Simulation summary

compound  symmetry  system  functional  remark  result  lab value
AgCuCr2O4  C2/m  +4.5% shear strain between [100] and [010]  DFT-PBEsol  -  magnetic moment 0.8 μB per atom  -
NiCoFe2  Pmma, orthorhombic  +2% biaxial strain parallel to (010)  DFT-PBEsol  -  magnetic moment 1.8 μB per atom  -
antifluorite diiridium phosphide  -  -  DFT (LDA)  -  elastic constant C44 57.15 GPa; Poisson's ratio (Hill average) 0.349; longitudinal speed of sound in a polycrystal 5.348 km/s; transverse speed of sound in a polycrystal 2.574 km/s; elastic Debye temperature 358.2 K  -
Na2Al2SiSn  P4mm  -  DFT-PBE  doubtful  density of states within about 0.2 eV of the Fermi level 0.183 states/eV per atom  -
C14 ScFe2  P63/mmc  no spin  WC  doubtful: it includes the strain energy of another functional's geometry  energy relative to the ferromagnetic start 80.79 meV per Fe atom  -
Ga2AlAs2Sb  Cm  -  r²SCAN+rVV10  doubtful: it includes the strain energy of another functional's geometry  formation energy -0.4 eV per atom  -
NbTaK2O6  P4/mmm, tetragonal  -  HSE06@PBE  -  theoretical band gap 3.5 eV  KTa0.5Nb0.5O3 (alloy): band gap 3.6 eV
Heusler Ni2MnSb  -  -  DFT-PBEsol  -  volume 13 Å³ per atom  volume 13.50 Å³/atom (diffraction)
Ni4PdCoFe2  C2/m, monoclinic  +1.5% strain along [010], no Poisson relaxation  MACE-MPA-0 (machine-learned potential)  -  energy relative to the unstrained cell 2.166 meV/atom; uniaxial stress, positive in tension 3.813 GPa  -
Pb3Si  R3m, rhombohedral  -  PET-MAD-S 1.6 (machine-learned potential)  -  shear modulus (Hill average) 13.54 GPa; Young's modulus (Hill average) 36.34 GPa; elastic constant C11 56.86 GPa; elastic constant C12 30.47 GPa; elastic constant C13 26.78 GPa; elastic constant C33 63.70 GPa  -
Ti4HfN5  Immm, orthorhombic  strained +2.4% in shear between [010] and [001]  DFT-PBE  -  mean distance to the nearest neighbour 2.133 Å; shortest distance from N to its first shell of neighbours 2.116 Å; longest distance from N to its first shell of neighbours 2.209 Å  -
PZT 50/50  I4mm, tetragonal  +1.5% strain along [001], no Poisson relaxation  DFT-PBE  doubtful  electron effective mass 0.97 electron masses  -
SnTi2GeO8  Cmm2, orthorhombic  cell parameters taken from Hf2SnGeO8  DFT-PBEsol  -  lowest optical phonon at the zone centre (negative if imaginary) -139.6 cm⁻¹; mean electronic relative permittivity 6.511; long-wavelength refractive index (mean over directions) 2.552  -
MoWO6  Amm2, orthorhombic  +1% biaxial strain parallel to (001)  CHGNet 0.3.0 (machine-learned potential)  -  volume 15 Å³ per atom  -
ZnIr3N  Pm-3m, cubic  -  DFT-PBE  -  density 16.14 g/cm³; mean distance to the nearest neighbour 2.204 Å; lattice constant a 4.071 Å; mean distance from the Zn site to its 12 nearest neighbours 2.879 Å  -
GePbC2  P3m1  -  DFT (LDA)  -  density of states within about 0.2 eV of the Fermi level 0.243 states/eV per atom; mean Fermi velocity 5.311 10⁵ m/s  -
InScN2  P3m1, trigonal  -  HSEsol  -  theoretical band gap 2.3 eV  -
zinc metasilicate  C2/m, monoclinic  -0.75% axial strain in the [010] direction  DFT-PBEsol  -  electron effective mass 0.33 electron masses  -
Bi2PbPt4Sb  Pmm2, orthorhombic  +1.5% biaxial strain parallel to (001)  DFT-PBE  doubtful  energy relative to the unstrained cell 4.317 meV/atom  -
LiInO  P4/mmm, tetragonal  -  SevenNet-l3i5 (machine-learned potential)  -  bulk modulus 85 GPa  -
IrMgAs2  R3m, rhombohedral  external pressure of 6 GPa  DFT-PBE  -  volume 22 Å³ per atom  -
Ru2Mo2CP3  P3m1, trigonal  -  PET-MAD-S 1.6 (machine-learned potential)  -  shear modulus (Hill average) 110.9 GPa; Young's modulus (Hill average) 286.0 GPa; elastic constant C11 310.3 GPa; elastic constant C12 153.4 GPa; elastic constant C13 174.5 GPa; elastic constant C33 451.1 GPa  -
Sr2HfSiO6  Fm-3m  -  DFT-PBEsol  -  electron effective mass 0.68 electron masses  -
Pt3VSe8  P-3m1, trigonal  +2% axial strain in the [1-100] direction  LAK  -  density of states within about 0.4 eV of the Fermi level 0.351 states/eV per atom; spin polarisation near the Fermi level 43.78 %; largest spin moment on one atom 1.874 μB  -
SnY2SiO7  Cm, monoclinic  -  r²SCAN+rVV10  -  volume 14 Å³ per atom  -
TiLa2Ca  P-3m1, trigonal  -  DFT-PBE  -  density 4.671 g/cm³; mean distance to the nearest neighbour 3.320 Å; lattice constant a 3.559 Å; lattice constant c 11.86 Å; mean distance from the Ti site to its 12 nearest neighbours 3.400 Å  -
V4CN3  Cmmm, orthorhombic  -  DFT-PBE  -  lowest optical phonon at the zone centre (negative if imaginary) 82.81 cm⁻¹  -
Ti2HfBa3O9  Amm2, orthorhombic  -1% axial strain in the [001] direction  MACE-MPA-0 (machine-learned potential)  -  volume 14 Å³ per atom  -
Sc3GaN4  Pm  -  PET-MAD-S 1.6 (machine-learned potential)  -  volume 13 Å³ per atom  -
LiLaVAs2  Pmmm  no spin  DFT (LDA)  -  volume 18 Å³ per atom  -
TiHfSi  F-43m, cubic  -  PET-OMat-S (machine-learned potential)  without LO-TO splitting  highest zone-center phonon 243 cm⁻¹  -
B2 iron monoaluminide  -  +1% axial strain in the [001] direction  RPBE  -  magnetic moment 0.4 μB per atom  -